Crystal & Symmetry & System & Functional & Result & experiment \\
\hline
IrZn8 & - & (100) surface slab, slab thickness ca. 8 Å, Miller indices {110} referred to the underlying cubic lattice & optPBE-vdW & DOS within ~0.2 eV of E_F 0.322 states/eV per atom & - \\
Rh2Co3 & I4/mmm & - & r2SCAN meta-GGA & DOS within ~0.2 eV of E_F 1.107 states/eV per atom; degree of spin polarisation around E_F -33.96 %; highest spin magnetic moment among all atomic sites 2.021 μB & - \\
(101)-oriented PdZnIn4 surface & P4/mmm & slab thickness = 7.4 Å & EV93 & DOS within ~0.2 eV of E_F 0.488 states/eV per atom & - \\
Mo & Pm-3n & - & MS0 & DOS within ~0.2 eV of E_F 0.512 states/eV per atom & - \\
(001)-oriented NaCl-type ThN surface & - & slab thickness = 7.7 Å & HISS & DOS within ~0.2 eV of E_F 0.277 states/eV per atom & - \\
(101)-oriented NbRh5In4 surface & P4/mmm & slab thickness = 11.9 Å & DFT (PBEsol) & DOS within ~0.2 eV of E_F 0.605 states/eV per atom & - \\
(11-20)-oriented La2PtAl surface & R3m & slab thickness = 9.1 Å & r²SCAN+rVV10 & DOS within ~0.2 eV of E_F 0.888 states/eV per atom & - \\
Ti6O & Cmmm & - & DFT (PBEsol) & DOS within ~0.2 eV of E_F 0.750 states/eV per atom & - \\
NdCoAsO & P4/nmm & - & HSE06 hybrid DFT & DOS within ~0.2 eV of E_F 0.661 states/eV per atom; degree of spin polarisation around E_F 83.09 %; highest spin magnetic moment among all atomic sites 2.936 μB & ordered moment = 1.39 μB (tetragonal ZrCuSiAs type, for Nd, 0.3 K, powder neutron diffraction) \\
(10-10)-oriented La3RhPt2Sn3 surface & P-62m & slab thickness = 19.7 Å & r²SCAN+SOC & DOS within ~0.2 eV of E_F 0.394 states/eV per atom & - \\
(110)-oriented Ca2La3Ir2 surface & C2/m & slab thickness = 11.2 Å & TASK & DOS within ~0.2 eV of E_F 0.656 states/eV per atom & - \\
(0001)-oriented La2Pd6Zn surface & P-3m1 & slab thickness = 11.7 Å & HSE06 hybrid DFT & DOS within ~0.2 eV of E_F 0.156 states/eV per atom & - \\